Calculated properties

C4H6N4O3S2 (P-1), at 2 GPa / MACE-MPA-0+D3(BJ) (machine-learned potential) / atomic volume 10.1 Å³ per atom; vs lab value: C4H6N4O3S2 (P-1) at ambient pressure: volume 10.81 Å³/atom (100 K, diffraction)
Fe7V6 (R-3m) / DFT (PBEsol) (remark: doubtful) / atomic volume 11.5 Å³ per atom
InSnPS6 (R3) / MACE-MPA-0 (machine-learned potential) / atomic volume 21.3 Å³ per atom
PdNiCuSb (Pmmm) / HSE06 hybrid DFT / atomic volume 14.4 Å³ per atom
Rh2Co (C2/m) / DFT (PBEsol) / atomic volume 12.6 Å³ per atom
Lu$_2$NbVO$_8$ (C2), P = 4.5 GPa / DFT (PBEsol) / atomic volume 11.2 Å³ per atom
Sc$_2$S (P6$_3$mc), P = 2 GPa / DFT (PBEsol) / atomic volume 19.4 Å³ per atom
Mn$_5$CuGe$_2$ (Amm2), uniaxial [010] strain of -1% / r2SCAN meta-GGA / atomic volume 13.9 Å³ per atom
Sr$_2$ScO$_3$F (P4/nmm) / DFT (PBEsol) / atomic volume 14.9 Å³ per atom
nickel gallium sulfide (NiGa$_2$S$_4$) (C2/m), under biaxial strain of -4.5% in the (001) plane / rev-vdW-DF2 / atomic volume 18.2 Å³ per atom
Sr$_3$Rh$_7$Cu$_2$ (R$\bar{3}$m) / PET-OMat-S (machine-learned potential) / atomic volume 18.2 Å³ per atom
Cr$_8$Co (I4/mmm) / DFT (PBEsol) / atomic volume 11.1 Å³ per atom
ZnGa$_4$As$_4$S (R3m) / HSE06 hybrid DFT / atomic volume 22.3 Å³ per atom
W2SSe2Te (P3m1), -0.8% biaxial strain in the (0001) plane / rev-vdW-DF2 / atomic volume 20.8 Å³ per atom
Cd3PbSe2Te2 (Fmm2) / HISS / atomic volume 33.8 Å³ per atom
MnPb$_4$ (Fmmm) / MACE-MPA-0 (machine-learned potential) (remark: not the ground state) / atomic volume 30.6 Å³ per atom
NbW$_3$SSe$_7$ (Cm) / rev-vdW-DF2 / atomic volume 20.6 Å³ per atom
Tl$_2$MgFCl$_3$ (Immm) / DFT (PBEsol) / atomic volume 23.4 Å³ per atom
copper germanium selenide (Cu$_2$GeSe$_3$) (Fdd2), P = 4 GPa / PET-OMat-S (machine-learned potential) / atomic volume 21.0 Å³ per atom; vs lab value: Cu2GeSe3 (Cc) at ambient pressure: volume 21.48 Å³/atom (293 K, diffraction)
Ba2CaRuSe6 (I4/m), -1.2% biaxial strain in the (001) plane / SevenNet-0 (machine-learned potential) / atomic volume 27.8 Å³ per atom
MgGeSbAs (C2) / DFT (PBEsol) / atomic volume 27.7 Å³ per atom
Ba$_3$CaTa$_4$Ir$_4$ (I4mm), uniaxial [100] strain of +0.8% / PET-OMat-S (machine-learned potential) / atomic volume 27.7 Å³ per atom
Pd$_3$Pt$_2$Fe$_3$ (R$\bar{3}$m) / r2SCAN meta-GGA (remark: not the ground state) / atomic volume 14.3 Å³ per atom
Bi$_8$Te$_3$ (R$\bar{3}$m), uniaxial [0001] strain of -1% / rev-vdW-DF2 / atomic volume 35.1 Å³ per atom